First-principles data

cubic PbSiO4 [F-43m, no. 216] | DFT (PBEsol) | calculated band gap Eg: 0.99 eV
rhombohedral Co2Cu5Al [R-3m, no. 166], uniaxially strained by +1.5% along [0001] | SOGGA | calculated band gap Eg: 0.00 eV
orthorhombic Na2MnS2 [Ibam, no. 72], cell parameters taken from Na2CoS2 | HSE06 hybrid DFT (remark: doubtful: it relaxed to a cell whose proportions differ from the given one's by over 8%) | calculated band gap Eg: 2.70 eV
orthorhombic CaCu3PdZn2 [Fmm2, no. 42], biaxially strained by +1.6% in the (001) plane, cell otherwise fixed | vdW-DF | calculated band gap Eg: 0.00 eV
rhombohedral Ti2RuCoSb2 [R3m, no. 160], cell parameters taken from Ti2FeCoSb2 | HSE06 hybrid DFT | calculated band gap Eg: 0.00 eV
trigonal ZrSnSe2Te2 [P-3m1, no. 164], (0001) plane strained biaxially by -3% | HSE06+D3(BJ) | calculated band gap Eg: 0.00 eV
trigonal K2CuCoH6 [P-3m1, no. 164] | r²SCAN+rVV10 | calculated band gap Eg: 1.47 eV
tetragonal In8As7Sb [I-42m, no. 121] | r²SCAN+rVV10 | calculated band gap Eg: 0.00 eV
monoclinic Bi2Se2Te [Pm, no. 6] | GW (G0W0@r²SCAN) | calculated band gap Eg: 0.76 eV; vs experimental value: Bi2Se2Te (alloy, R-3m): band gap = 0.25 eV (ARPES at 10-80 K)
monoclinic C8H8BrNSe2 [P2_1, no. 4] | PBEsol+D3(BJ) | calculated band gap Eg: 1.31 eV
tetragonal La3Ni2O6 [I4/mmm, no. 139], (001) plane strained biaxially by +1.2% | GAM | calculated band gap Eg: 0.00 eV
Chevrel-phase UMo6S8, (10-10) plane strained biaxially by +3% | SOGGA11 | calculated band gap Eg: 0.00 eV
rhombohedral Ti4IrNi3 [R-3m, no. 166], (0001) plane strained biaxially by -0.8% | r2SCAN meta-GGA | calculated band gap Eg: 0.00 eV
monoclinic In3Al2PSb4 [Cm, no. 8], shear strain of +1.5% between the [010] and [001] directions | DD-RSH-CAM | calculated band gap Eg: 0.78 eV
monoclinic Pb3MoO6 [C2/m, no. 12] | MS2 | calculated band gap Eg: 0.91 eV
trigonal Ga4Al4Te3SeS4 [P3m1, no. 156], uniaxially strained by -3% along [11-20] | PBEsol+D3(BJ) | calculated band gap Eg: 0.59 eV
rhombohedral VMnCo4Ga2 [R-3m, no. 166], biaxially strained by +3% in the (0001) plane, cell otherwise fixed | r2SCAN meta-GGA (remark: doubtful) | calculated band gap Eg: 0.00 eV
AsS [P63mc] | HSE06+D3(BJ) | calculated band gap Eg: 0.00 eV; vs experimental value: AsS (α-realgar, P21/c): band gap = 2.4 eV
cubic Rb2ReCl6 [Fm-3m, no. 225] | SCAN | calculated band gap Eg: 1.74 eV
ludlockite PbFe4As10O22, (001) plane strained biaxially by -0.5% | r²SCAN+rVV10 (remark: not the ground state) | calculated band gap Eg: 0.97 eV
C12H10P2Te2 [P1] | vdW-DF-cx | calculated band gap Eg: 0.75 eV
Ca4Ir4Si3Ge [R3] | HSE12s | calculated band gap Eg: 0.00 eV
8H-SiC, shear strain of +1.8% between the [11-20] and [1-100] directions | HSE06 hybrid DFT | calculated band gap Eg: 2.53 eV; vs experimental value: unstrained SiC (8H, P63mc): band gap = 2.86 eV (indirect, exciton gap)
monoclinic Zr4S5Te3 [Pm, no. 6], cell parameters taken from Pt4S5Te3 | r²SCAN+D3(BJ) | calculated band gap Eg: 0.00 eV
trigonal HgSe [P3_221, no. 154] | HSE06 hybrid DFT | calculated band gap Eg: 2.03 eV; vs experimental value: HgSe (F-43m): band gap = 0.0 eV (zero-gap material)
trigonal MgTe [P-3m1, no. 164] | PBEsol+D3(BJ)+SOC | calculated band gap Eg: 1.84 eV; vs experimental value: MgTe (phase not stated): band gap = 3.6 eV
triclinic As2S7 [P-1, no. 2], cell parameters taken from P2S7 | PBE0 | calculated band gap Eg: 2.73 eV
monoclinic K4TlInCl6 [C2/m, no. 12], (010) plane strained biaxially by +0.5% | CAM-B3LYP | calculated band gap Eg: 7.02 eV
tetragonal Nb7Mn [I4/mmm, no. 139] | DFT (PBEsol) | calculated band gap Eg: 0.00 eV
monoclinic WNb3S7Te [Pm, no. 6], at a pressure of 3 GPa | HSE06 hybrid DFT | calculated band gap Eg: 0.00 eV
hexagonal Co3N, ↑↓↑↓ spin stacking of (0001) planes | v2-sregTM | calculated band gap Eg: 0.00 eV
monoclinic C2H6Hg [P2_1/c, no. 14], cell parameters taken from C2H6Zn | DFT-LDA | calculated band gap Eg: 4.13 eV